First-principles data

| Formula | Symmetry | Case | measured | Method | Atomic volume [Å^3/atom] |
|---|---|---|---|---|---|
| lonsdaleite (carbon) | P6_3/mmc | - | volume 5.56 Å³/atom (diffraction) | SevenNet-0 (machine-learned potential) | 5.7 |
| ordered Mg0.5Zn0.5Se | R-3m | at 1 GPa | - | PET-MAD-S 1.6 (machine-learned potential) | 19.5 |
| Cs2FeCdGe6N6 | Fm-3m | - | - | DFT-PBE | 30.9 |
| CsCl-type InPd | - | - | - | DFT-PBEsol | 17.1 |
| ordered Si0.5Sn0.5 | P-3m1 | - | - | PET-MAD-S 1.6 (machine-learned potential) | 27.1 |
| MnFe2Ni9 | Cmmm | +1.6% biaxial strain in the (001) plane | - | MEAM (force field) | 11.4 |
| HfSi8Ta3 | Amm2 | - | - | optB88-vdW | 15.8 |
| Au2CdGePt2 | P-6m2 | - | - | PET-OMat-S (machine-learned potential) | 17.5 |
| silver sesquioxide | Fdd2 | -0.5% uniaxial strain along [001] | unstrained Ag2O3 (Fdd2): volume 12.36 Å³/atom (diffraction) | DFT-PBEsol | 12.3 |
| C5Si4Ti | R3m | +1% biaxial strain in the (0001) plane | - | DFT-PBEsol | 11.0 |
| AgAlTa6 | Pm-3 | - | - | EAM (force field) | 18.7 |
| AlGa5N6 | R3 | - | - | DFT-PBEsol | 11.2 |
| AgCsO | I4/mmm | -2% biaxial strain in the (001) plane | unstrained AgCsO (I4/mmm): volume 26.96 Å³/atom (diffraction) | DFT-PBE | 27.7 |
| Ni2GeSi | Pmc21 | -2.4% uniaxial strain along [100] | - | DFT-PBEsol | 12.4 |
| CLi6S | P-6m2 | - | - | PET-OMat-S (machine-learned potential) | 12.3 |
| hcp indium metal | - | - | In (I4/mmm): volume 25.49 Å³/atom (diffraction) | DFT-PBE | 27.8 |
| BaO6PbRu2 | P4_2/mcm | - | - | SevenNet-l3i5 (machine-learned potential) | 13.1 |
| C2PbSi2Sn | P3m1 | - | - | PET-OMat-S (machine-learned potential) | 18.2 |
| MgCu2-type BaPt2 | - | - | - | MACE-MPA-0 (machine-learned potential) | 22.1 |
| ordered Sn0.125Si0.875 | P2_1/m | -1.6% uniaxial strain along [001] | - | DFT (LDA) | 21.0 |
| InSbSe2Te | R3m | - | - | PBEsol+D3 | 26.5 |
| CN2VW2 | Amm2 | - | - | DFT-PBEsol | 9.7 |
| CaCo2Mg9 | P6/mmm | - | - | CHGNet 0.3.0 (machine-learned potential) | 21.9 |
| Cs4O6SW | P3 | - | - | DFT (LDA) | 23.9 |